Mg6Si2NF in Fm-3m, no. 225, (111) biaxial strain, ε = +1.6%
functional: SG4
E(ε) − E(0): 3.530 meV/atom
⟨σ∥⟩ (tension positive): 2.325 GPa

Ti4Ni in I4/m, no. 87
functional: r2SCAN
ΔHf: -0.1 eV/atom

Pd2Sn3 in P63/mmc, -4.5% biaxial strain in the (10-10) plane
functional: v2-sregTM
D(E) averaged from about 0.2 eV below to about 0.2 eV above EF: 0.310 states/eV per atom

Co2Ag3Al3 in P4/mmm, no. 123, pressure: 7.5 GPa
functional: r²SCAN+rVV10
remark: doubtful
orbital moment m_orb of the most strongly magnetic element: 0.034 Bohr magnetons

ScAuLiAl in F-43m, no. 216
functional: PBEsol
incompressibility: 99 GPa

LaPtInO6 in P312, no. 149
functional: optB88-vdW
D(E) averaged from about 0.2 eV below to about 0.2 eV above EF: 0.813 states/eV per atom

β-oxygen (O), pressure: 1 GPa
functional: rev-vdW-DF2
net magnetization: 1.0 Bohr magnetons per atom

ramsdellite titanium dioxide, +3% [010] uniaxial strain, lateral dimensions fixed
functional: PBEsol
me*: 2.44 m₀
experimental value: unstrained TiO2 (anatase, I41/amd): electron mass = 1 m_e (single crystal)

NiPtAgCuGa4 in Pmm2, no. 25
functional: SOGGA
D(E) averaged from about 0.2 eV below to about 0.2 eV above EF: 0.339 states/eV per atom

Hf2Nb2C3 in C2/m, no. 12
functional: LDA
calculated band-gap energy: 0.0 eV

EuAuBi in P63/mmc, no. 194
functional: SevenNet-0 (machine-learned potential)
ΔHf: -0.7 eV/atom

MoS3 (molybdenum trisulfide) in Imma, no. 74
functional: PBEsol
reflectivity at 589 nm: 41.91 %
n at 589 nm: 2.288
Im(ñ) at 589 nm: 2.223
n at 193 nm: 1.846
Im(ñ) at 193 nm: 1.498

Cs3K2AuP2 in R-3m
functional: HSE06
cell volume per atom: 35 Å³/atom

Zr2OsSi2 in C2/m, no. 12
functional: vdW-DF3-opt1
D(E) averaged from about 0.2 eV below to about 0.2 eV above EF: 0.450 states/eV per atom

Mg2Ti2Ir2InAl in P-4m2, no. 115, (001) biaxial strain, ε = -0.5%
functional: evGW0@r²SCAN
calculated minimum direct band gap: 1.351 eV
median of the optical transition energies: 2.994 eV

C18H12N4 in P-1
functional: r²SCAN+D3(BJ)
a-axis length: 6.347 angstrom
unit cell dimension b: 7.503 angstrom
c-axis lattice parameter: 8.044 angstrom
crystal density: 1.320 g cm⁻³
average nearest-neighbour interatomic distance: 1.141 angstrom
shortest bond length from C to its first coordination sphere: 1.081 angstrom
experimental value: a = 6.389, b = 7.608, c = 8.311 Å (single crystal, 295 K, single-crystal X-ray diffraction, on the paper's own axes)